First-principles data

LaTeCl (P4/nmm, no. 129), uniaxial strain ε = -3.6% along [110] by PET-OMat-S (machine-learned potential) => energy relative to the unstrained structure 11.14 meV atom⁻¹, σ_uniaxial (tensile > 0) -3.591 GPa
HfZr2VO8 (P3m1, no. 156) by rev-vdW-DF2 => magnetic moment per atom 0.08 Bohr magnetons per atom
ZrSiC2 (P3m1, no. 156) by LDA => reciprocal of the direction-averaged inverse hole effective mass 2.086 m₀
orthorhombic GeSe, uniaxial strain ε = -3% along [001] by rev-vdW-DF2 => average electron effective mass 0.23 m₀
ordered Hg0.5Cd0.5Se (P3m1, no. 156) by PET-OMAD-S (machine-learned potential) => V/N 28.5 Å3/atom
Hf2ZrCN2 (C2/m, no. 12), C2/m-ordered by PBE => E_f -1.56 eV per atom
KC (I4_1/acd, no. 142) by PBEsol => bulk elastic modulus 22 GPa
VNbSiN (R3m, no. 160), pressurized to 1.5 GPa by PBEsol => lattice parameter along the a axis 2.975 Å, lattice constant c 19.21 Å, ρ 6.294 g/cm^3, average distance from each atom to its closest neighbor 2.178 Å
CsCl-type IrGa by PBE (remark: doubtful: differences from other cells or methods may come from unequal k-meshes, smearings or other settings) => bulk elastic modulus 218 GPa
ordered W0.5Mo0.5O3 (Pmm2, no. 25), uniaxial strain ε = +1.5% along [001] by LDA => V/N 13.7 Å3/atom
ZnHgSeTe (Pmm2, no. 25), (001) biaxial strain, ε_∥ = +4.5%, ε_⊥ = 0 by LDA => energy relative to the unstrained structure 37.59 meV atom⁻¹, direction-averaged in-plane stress σ_ip (positive for tension) 4.389 GPa
GeSi2 (I-4m2, no. 119) by PBE => lattice parameter along the a axis 3.930 Å, lattice constant c 16.62 Å, ρ 3.332 g/cm^3, average distance from each atom to its closest neighbor 2.397 Å, shortest Si nearest-neighbour distance 2.380 Å, longest Si bond length in the first coordination shell 2.418 Å
Zn6InBi (R-3m) by PBE => V/N 20.0 Å3/atom
WMoS4 (P-6m2), -2% biaxial strain in the (0001) plane by PET-OMat-S+D3(BJ) (machine-learned potential) => energy relative to the unstrained structure 12.30 meV atom⁻¹, direction-averaged in-plane stress σ_ip (positive for tension) -5.750 GPa
Sn3PtS7Se (R3m) by PBEsol => computed direct gap E_g,dir 0.708 eV
rock-salt NaF, +1.5% shear, axes [001] and [110] by PBE+D3 => computed E_gap 6.27 eV; vs expt.: unstrained NaF (Fm-3m): band gap = 11.5 eV (approximate)
TiO2 (Fd-3m), +2.4% biaxial strain in the (001) plane, other dimensions held by LAK (remark: doubtful) => reciprocal of the direction-averaged inverse hole effective mass 1.394 m₀; vs expt.: unstrained TiO2 (anatase, I41/amd): hole mass = 0.8 m_e
Ni6SbTe2 (I4mm) by optB88-vdW => E_f -0.13 eV per atom
ScIn2AlO6 (R3) by PBE => frequency of the lowest Γ-point optical mode (negative values denote imaginary frequencies) 148.4 1/cm
zinc-blende ScN (F-43m) by MACE-MPA-0 (machine-learned potential) => Debye temperature from elastic wave velocities 479.0 K; vs expt.: ScN (Fm-3m): Debye temperature = 721 K
AgCu2Sb (F-43m, no. 216), pressurized to 2 GPa by r²SCAN => density of states N(E) averaged over approximately E_F ± 0.2 eV 0.283 states/eV per atom, Fermi velocity averaged over the Fermi surface 6.467 10⁵ m/s
Hg7S4Se3 (R3m) by optB88-vdW => E_f -0.35 eV per atom
In2Ga2AlP5 (R3m, no. 160), (0001)-plane biaxial strain: -2.4% by r²SCAN+rVV10 => computed direct gap E_g,dir 1.290 eV
AlMn (P4/mmm, no. 123) by PBEsol (remark: not the ground state) => ρ 5.476 g/cm^3, average distance from each atom to its closest neighbor 2.538 Å, lattice parameter along the a axis 2.787 Å, lattice constant c 3.198 Å, average distance from the Al site to its 12 nearest neighbors 2.621 Å; vs expt.: a = 2.77, c = 3.54 Å (τ, tetragonally distorted CsCl type); AlMn (τ (L1_0), P4/mmm): density = 5.2 g/cm³
ZrSi2O6 (C222), -1% uniaxial strain along [100] by PET-OMAD-S (machine-learned potential) => V/N 17.1 Å3/atom
ZrGeO4 (I4_1/a, no. 88) by rigid-ion Morse (force field) => V/N 10.5 Å3/atom; vs expt.: volume = 10.41 Å³/atom (diffraction)
ZrPtSn (F-43m) by PBEsol => Poisson's ratio (Voigt–Reuss–Hill average) 0.299, longitudinal sound speed in the polycrystalline material 4.770 km/s, transverse elastic wave velocity in the polycrystal 2.555 km/s, Debye temperature from elastic wave velocities 306.9 K
CaZnCl4 (P2/m) by rVV10 => computed direct gap E_g,dir 3.362 eV
GaAlO3 (Cm), -1.5% uniaxial strain along [001] by PBEsol => computed E_gap 3.15 eV; vs expt.: GaAlO3 (alloy, R-3c): band gap = 6.45 eV (film, XPS energy-loss onset)
Sc2AlN3 (C2/c), +1.5% biaxial strain in the (100) plane, other dimensions held by PBEsol => energy relative to the unstrained structure 7.333 meV atom⁻¹, direction-averaged in-plane stress σ_ip (positive for tension) 8.007 GPa
Cs2NaInF6 (Fm-3m, no. 225) by PBE => average electron effective mass 0.57 m₀
SrCaZr2O6 (Imm2) by LDA (remark: without LO-TO splitting) => top zone-centre optical mode 800 1/cm